crystal; space group; system; theory; remark; result; experiment
monoclinic AsOF; No. 14; Ge on the As site, 1 in 8; GW (G₀W₀@r2SCAN); doubtful; calculated maximum bandgap in the neighbourhood of the Fermi energy 3.542 eV; -
cubic Mg3CdS4; No. 215; -; HSE; -; "calculated maximum bandgap in the neighbourhood of the Fermi energy 3.767 eV; calculated E_LUMO − E_HOMO 3.767 eV"; -
trigonal GaAl5P4As2; No. 156; -; HSE; -; "calculated maximum bandgap in the neighbourhood of the Fermi energy 1.854 eV; calculated E_LUMO − E_HOMO 1.854 eV"; -
monoclinic Sb6Se2Te7; No. 8; neutral Sb vacancy defect (site 3 of 6), 45-atom cell; TASK; -; "calculated maximum bandgap in the neighbourhood of the Fermi energy 0.523 eV; calculated E_LUMO − E_HOMO 0.000 eV"; -
orthorhombic ZrTi2GeO8; No. 21; neutral antisite Ti on the Zr sublattice, 72-atom cell; GGA-PBEsol; -; "calculated maximum bandgap in the neighbourhood of the Fermi energy 2.430 eV; calculated E_LUMO − E_HOMO 2.430 eV"; -
monoclinic Li2TiO3 (lithium metatitanate); No. 15; neutral Li vacancy defect (site 2 of 2), 36-atom cell; LAK; -; "calculated maximum bandgap in the neighbourhood of the Fermi energy 3.151 eV; calculated E_LUMO − E_HOMO 0.000 eV"; -
Cd3Zn2SSe4; Cm; neutral Zn-on-Cd antisite (next to 4 Se), 30-atom cell; GGA-PBEsol; -; "calculated maximum bandgap in the neighbourhood of the Fermi energy 0.640 eV; calculated E_LUMO − E_HOMO 0.640 eV"; -
rhombohedral BaS (barium monosulfide); No. 166; under +0.8% of biaxial strain in the (111) plane; HSE12; -; "calculated maximum bandgap in the neighbourhood of the Fermi energy 3.385 eV; calculated E_LUMO − E_HOMO 3.385 eV"; unstrained BaS (Fm-3m): band gap = 4.0 eV
tetragonal Hf3ZrO8; No. 111; neutral O vacancy defect (4-fold site), 24-atom cell; HSE; -; "calculated maximum bandgap in the neighbourhood of the Fermi energy 3.367 eV; calculated E_LUMO − E_HOMO 2.238 eV"; -
tetragonal In2GaAlAs4; No. 115; P on the As site (next to 2 Ga and 2 In), 1 in 16; r²SCAN; -; "calculated maximum bandgap in the neighbourhood of the Fermi energy 0.783 eV; calculated E_LUMO − E_HOMO 0.783 eV"; -
In2Ga3AlP6; Pm; Pb substituting for Ga (site 2 of 3), 1 in 6; r²SCAN; doubtful; calculated maximum bandgap in the neighbourhood of the Fermi energy 0.363 eV; -
CdZn3S2Se2; Pm; Mg substituting for Zn (site 2 of 3), 1 in 12; GW (G₀W₀@r2SCAN); -; "calculated maximum bandgap in the neighbourhood of the Fermi energy 2.511 eV; calculated E_LUMO − E_HOMO 2.511 eV"; -
trigonal Hf4ZrS6Se4; No. 156; Te on the Se site (site 2 of 4), 1 in 12; rVV10; -; "calculated maximum bandgap in the neighbourhood of the Fermi energy 0.240 eV; calculated E_LUMO − E_HOMO 0.240 eV"; -
ZnAl2Se4; P-42m; Ga substituting for Zn, 1 in 8; GW (G₀W₀@r2SCAN); -; "calculated maximum bandgap in the neighbourhood of the Fermi energy 2.171 eV; calculated E_LUMO − E_HOMO 0.685 eV"; ZnAl2Se4 (I-4): band gap = 3.52 eV (at 13 K, by optical spectroscopy, on a single crystal)
InGaF6; P-31c; neutral In-on-Ga antisite, 48-atom cell; r²SCAN; -; "calculated maximum bandgap in the neighbourhood of the Fermi energy 5.410 eV; calculated E_LUMO − E_HOMO 5.410 eV"; -
tetragonal ZnIn2Se4 (zinc indium selenide); No. 111; Te on the Se site, 1 in 16; TASK; -; "calculated maximum bandgap in the neighbourhood of the Fermi energy 1.945 eV; calculated E_LUMO − E_HOMO 1.945 eV"; undoped ZnIn2Se4 (defect chalcopyrite, I-4): band gap = 1.82 eV (298 K)
monoclinic MgCd2Zn3Se6; No. 8; -; HSE; -; "calculated maximum bandgap in the neighbourhood of the Fermi energy 2.132 eV; calculated E_LUMO − E_HOMO 2.132 eV"; -
trigonal MgCd5Se4Te2; No. 156; -; OFR2; -; "calculated maximum bandgap in the neighbourhood of the Fermi energy 0.442 eV; calculated E_LUMO − E_HOMO 0.442 eV"; -
orthorhombic TiBr2I; No. 38; neutral O interstitial, 32-atom cell; HSE12s; doubtful; calculated maximum bandgap in the neighbourhood of the Fermi energy 1.467 eV; -
triclinic CdZnTe2; No. 1; Al on the Zn site (site 1 of 3), 1 in 6; HSE; -; "calculated maximum bandgap in the neighbourhood of the Fermi energy 1.540 eV; calculated E_LUMO − E_HOMO 0.000 eV"; -
monoclinic K2Li3I5; No. 12; -; HSE; -; "calculated maximum bandgap in the neighbourhood of the Fermi energy 4.921 eV; calculated E_LUMO − E_HOMO 4.921 eV"; -
titanium(IV) oxide-II; -; -; MS2; -; "calculated maximum bandgap in the neighbourhood of the Fermi energy 2.975 eV; calculated E_LUMO − E_HOMO 2.975 eV"; TiO2 (Pbcn): band gap = 3.18 eV (powder, nanostructure, valence-loss EELS and UV-VIS diffuse reflectance)
CaMgGe; P4/nmm; As substituting for Ge, 1 in 8; HSE; -; "calculated maximum bandgap in the neighbourhood of the Fermi energy 0.632 eV; calculated E_LUMO − E_HOMO 0.000 eV"; -
rhombohedral Y2MnSnO6; No. 146; neutral Sn vacancy defect, 40-atom cell; optB88-vdW; -; "calculated maximum bandgap in the neighbourhood of the Fermi energy 0.551 eV; calculated E_LUMO − E_HOMO 0.000 eV"; -
orthorhombic Ga8P6AsSb; No. 38; neutral Ga vacancy defect (next to 1 As, 2 P and 1 Sb), 32-atom cell; HSE; -; "calculated maximum bandgap in the neighbourhood of the Fermi energy 0.512 eV; calculated E_LUMO − E_HOMO 0.000 eV"; -
monoclinic InGa3Al4As8; No. 5; -; CAM-B3LYP; -; "calculated maximum bandgap in the neighbourhood of the Fermi energy 4.162 eV; calculated E_LUMO − E_HOMO 4.162 eV"; -
CdZnSSe; Pmm2; B substituting for Zn (site 2 of 3), 1 in 6; GGA-PBEsol; doubtful: the k-mesh, or the interpolation on it, may be too coarse; calculated maximum bandgap in the neighbourhood of the Fermi energy 0.775 eV; Cd0.5Zn0.5S0.5Se0.5 (wurtzite, P63mc): band gap = 2.45 eV (film, 300 K, optical transmission)
trigonal RbPtO6I; No. 149; -; GGA-PBEsol; -; "calculated maximum bandgap in the neighbourhood of the Fermi energy 1.985 eV; calculated E_LUMO − E_HOMO 1.985 eV"; -
perovskite zinc metagermanate; No. 62; Ga on the Ge site, 1 in 8; HISS; -; "calculated maximum bandgap in the neighbourhood of the Fermi energy 4.679 eV; calculated E_LUMO − E_HOMO 0.147 eV; cell spin magnetic moment 1 μ_B; maximum local spin moment 0.224 μ_B"; -
orthorhombic In8P6AsSb; No. 38; neutral In vacancy defect (next to 4 P), 32-atom cell; HSE; -; "calculated maximum bandgap in the neighbourhood of the Fermi energy 0.928 eV; calculated E_LUMO − E_HOMO 0.000 eV"; -
rhombohedral Li2AgInCl6; No. 146; neutral Li vacancy defect (site 1 of 2), 30-atom cell; r2SCAN+rVV10; -; "calculated maximum bandgap in the neighbourhood of the Fermi energy 2.687 eV; calculated E_LUMO − E_HOMO 0.000 eV"; -
double perovskite Ba2MgUO6; -; neutral Ba vacancy defect, 40-atom cell; GGA-PBEsol; -; "calculated maximum bandgap in the neighbourhood of the Fermi energy 2.062 eV; calculated E_LUMO − E_HOMO 0.000 eV"; -